DFT (PBEsol) predicts that zinc blende MgSe (-2.4% biaxial strain parallel to (111)) has a theoretical minimum direct band gap of 2.503 eV. In the lab, unstrained MgSe (zinc blende, F-43m) shows a band gap of 4.05 eV (300 K).
TPSS gives Ga3Sr3Ge2SbO14 in P321 (remark: doubtful: it includes the strain energy of another functional's geometry) a ΔH_f of -2.2 eV per atom.
DFT (r2SCAN) predicts that HfTiSi2S8 in I-4m2 (-1.5% uniaxial strain along [100]) (remark: without LO-TO splitting) has a highest Γ-point phonon frequency of 608 cm-1.
DFT-LDA predicts that CuGaC4P4 in P-43m has an electron band mass of 1.40 m_e.
GLLB-SC predicts that PbSr2 in Fm-3m has a theoretical minimum direct band gap of 1.258 eV.
PET-OMAD-S (machine-learned potential) predicts that ordered Mg0.5Cd0.5S in I-42d has a compression modulus of 58 GPa.
hybrid DFT (HSE06) predicts that SnGaAgSc in Pmmm has a speed of sound (shear waves, polycrystal) of 2.302 km s⁻¹ and a θ_D^el of 283.6 K.
DFT (r2SCAN) predicts that ordered Sc0.75Al0.25N in I4/mmm (remark: without LO-TO splitting) has a highest Γ-point phonon frequency of 613 cm-1.
WC predicts that ordered BeSiP0.5As1.5 in C2 has a theoretical minimum direct band gap of 0.926 eV.
MACE-MPA-0 (machine-learned potential) gives RhIr in P-6m2 a cell volume per atom of 14 Å³ per atom.
PBEsol+SOC predicts that Ba2ZnGe in Fm-3m has a cell volume per atom of 31 Å³ per atom.
MACE-MPA-0 (machine-learned potential) gives PbSnSi in P-3m1 a cell volume per atom of 31 Å³ per atom.
PET-MAD-S 1.6 (machine-learned potential) gives zinc blende Sn0.5Ge0.5 a cell volume per atom of 29 Å³ per atom.
DFT (r2SCAN) gives AuSrBa in P2/m a theoretical band gap E_g of 0.0 eV.
hybrid DFT (HSE06) gives Ga2Cu2ScLa in P-3m1 (at 3 gigapascals) a min. optical phonon freq. at Γ (imag. as negative) of 77.26 cm-1.
DFT (PBEsol) predicts that InPdBaSi2 in I4mm has a resistivity ρ at 300 K of 26 micro-ohm cm.
DFT (r2SCAN) gives GaSbTa2O8 in P2 a ΔH_f of -2.4 eV per atom.
r2SCAN-L predicts that RhNbTa2 in P4/mmm has a cell volume per atom of 17 Å³ per atom.
hybrid DFT (HSE06) predicts that Sc4N2O3 in C2/m has a theoretical band gap E_g of 3.1 eV.
PET-OMAD-S (machine-learned potential) gives Sr3Se2Te in P-3m1 a shear modulus (VRH average) of 25.61 GPa, an aggregate Young's modulus Y (VRH) of 63.47 GPa, an elastic tensor component C11 of 73.32 GPa, an elastic tensor component C12 of 21.76 GPa, an elastic tensor component C13 of 27.72 GPa and an elastic tensor component C33 of 63.78 GPa.
DFT (PBEsol) gives 8H-SiC in P63mc (at 4 GPa) a total (electronic + ionic) dielectric constant of 10. When SiC (α, P63mc) at ambient pressure is measured, the static permittivity is 9.7 (static (0 Hz)).
HSEsol predicts that AlZn2Ti3 in P4/mmm has a cell volume per atom of 15 Å³ per atom.
DFT-LDA predicts that Ga2Ag3Ca in Cmmm has a ΔH_f of -0.3 eV per atom.
MACE-MPA-0 (machine-learned potential) gives AlAuCaSi2 in I-4m2 (remark: doubtful: it relaxed to a cell whose proportions differ from the given one's by over 8%; without LO-TO splitting) a highest Γ-point phonon frequency of 397 cm-1.
hybrid DFT (HSE06) gives AlMn2Si2 in P-3m1 (remark: not the ground state; without LO-TO splitting) a highest Γ-point phonon frequency of 454 cm-1.
hybrid DFT (HSE06) gives V3W5 in P4/mmm (on the lattice of Ta3W5) a theoretical band gap E_g of 0.0 eV.
DFT (r2SCAN) gives Rb2CsPF6 in R3 (remark: doubtful: two programs disagree under PBEsol) an electron band mass of 1.66 m_e.
DFT (PBEsol) gives GaNbF6 in R-3 a cell volume per atom of 22 Å³ per atom.
PET-OMat-S (machine-learned potential) gives ordered Ga0.5Al0.5P0.75Sb0.25 in C2 (at 1.5 gigapascals) a cell volume per atom of 22 Å³ per atom.
rev-vdW-DF2 predicts that 2H-NbS2 (+2.4% biaxial strain parallel to (0001)) has a D(E) averaged from about 0.2 eV below to about 0.2 eV above E_F of 1.007 states/eV per atom, a strain energy of 16.14 meV per atom and a direction-averaged in-plane stress σ_ip (positive for tension) of 5.302 GPa.
hybrid DFT (HSE06) predicts that FeS in P63/mmc has a cell volume per atom of 13 Å³ per atom. Experimentally, FeS (P-62c) has a volume of 15.08 Å³/atom (294 K, diffraction).
DFT (r2SCAN) predicts that B2 HfCo (remark: not the ground state) has a total magnetic moment per atom of 0.5 μB/atom.